Computed values

| crystal | space group | case | theory | remark | result | expt. |
|---|---|---|---|---|---|---|
| C12H16Cl2AgN4O2 | P-1 | - | r2SCAN+D3(BJ) | doubtful: a missing or small moment may come from starting with too little spin, or none | density of states within about 0.4 eV of the Fermi level 0.073 states/eV per atom | - |
| hexagonal La2O2S | P-3m1, No. 164 | (0001) plane strained biaxially by +4.5%, remaining dimensions unchanged | DFT (PBEsol) | - | theoretical smallest direct gap 3.108 eV | - |
| LaPtGaSi | Cmcm, No. 63 | - | BEEF-vdW | - | formation energy -0.94 eV/atom | - |
| TiW2O8 | P-3m1, No. 164 | - | rev-vdW-DF2 | - | formation energy -2.46 eV/atom | - |
| SbAs5S3Se6 | Cm | - | HSE06+D3(BJ) | - | theoretical band gap 0.98 eV | - |
| Pd2Si | Fm-3m, No. 225 | - | PBEsol+DMFT | - | theoretical band gap 0.00 eV | Pd2Si (P-62m): band gap 0 eV (a metal, no gap) |
| Heusler-type Mn3Si | - | +1% strain applied along the [111] axis | DFT (PBEsol) | doubtful | density of states within about 0.2 eV of the Fermi level 0.969 states/eV per atom; mean Fermi velocity 1.795 10⁵ m/s; spin polarisation near the Fermi level 74.96 %; largest spin moment on one atom 2.269 μB; magnetocrystalline anisotropy (positive for an easy axis) -0.003 meV/atom; magnetocrystalline anisotropy per volume (positive for an easy axis) -0.049 MJ/m³ | Mn3Si (Fm-3m): ordered moment 1.72 μB (for Mn, the larger of two Mn sites' moments, at a low temperature, by neutron diffraction, on a single crystal) |
| FeCoMnNi | P2/m | - | SevenNet-l3i5 (machine-learned potential) | not the ground state | shear modulus (Hill average) 87.34 GPa; Young's modulus (Hill average) 223.7 GPa; Poisson's ratio (Hill average) 0.281; longitudinal speed of sound in a polycrystal 5.794 km/s; transverse speed of sound in a polycrystal 3.200 km/s; elastic Debye temperature 475.7 K | FeCoMnNi (Fm-3m): shear modulus 77 GPa (polycrystal), Poisson's ratio 0.22 (polycrystal) |